## molybdenum vanadium telluride (MoVTe4) [Pmma], atomically thin sheet, number of layers: 1
SevenNet-0 (machine-learned potential) results
remark: doubtful: it includes the strain energy of another functional's geometry
energy of formation: -0.34 eV/atom

## Ag2Cr3SeS5Te [P3]
MACE-MPA-0 (machine-learned potential) results
energy of formation: -0.42 eV/atom

## tetradymite-type Sb2SeTe2
DFT (LDA) results
remark: doubtful: it includes the strain energy of another functional's geometry
energy of formation: -0.18 eV/atom

## CdI2-type RhTe2
DFT (PBE) results
remark: doubtful: it includes the strain energy of another functional's geometry
energy of formation: -0.26 eV/atom

## iridium palladium nickel silicide (IrPd2Ni3Si3) [Amm2]
DFT (PBEsol) results
energy of formation: -0.65 eV/atom

## ordered Ba0.5Sr0.5TiO3 [P4/mmm]
SCAN results
remark: doubtful: it includes the strain energy of another functional's geometry
energy of formation: -3.50 eV/atom

## Y2Lu2S5O [C2]
DFT (r2SCAN) results
energy of formation: -2.55 eV/atom

## intermetallic MgAu2PbSn2 [R3m]
DFT (PBEsol) results
energy of formation: -0.27 eV/atom

## ZrSiC2 [P63mc]
DFT (PBEsol) results
energy of formation: 0.02 eV/atom

## BiSeI [Pnma]
PET-MAD-S 1.6 (machine-learned potential) results
energy of formation: -0.57 eV/atom
experiment: formation enthalpy -102.4 kJ/mol, or -0.3538 eV/atom (powder, 298 K, EMF with an ionic-liquid electrolyte)

## ordered Si1.5Ge0.5C [Pm]
PET-OMat-S (machine-learned potential) results
energy of formation: 0.30 eV/atom

## MgZnSiO4 [C2/m]
DFT (r2SCAN) results
energy of formation: -2.61 eV/atom

## zirconium titanium nitride (ZrTiN) [Pmn21]
DFT (LDA) results
energy of formation: -1.59 eV/atom

## Fe3CoPdNi [Amm2]
PET-OMat-S (machine-learned potential) results
energy of formation: 0.00 eV/atom

## ordered Hf0.5Ti0.5SiO4 [Immm]
DFT (PBE) results
energy of formation: -2.79 eV/atom

## Mg4OF6 [P42/nmc]
DFT (PBEsol) results
energy of formation: -3.35 eV/atom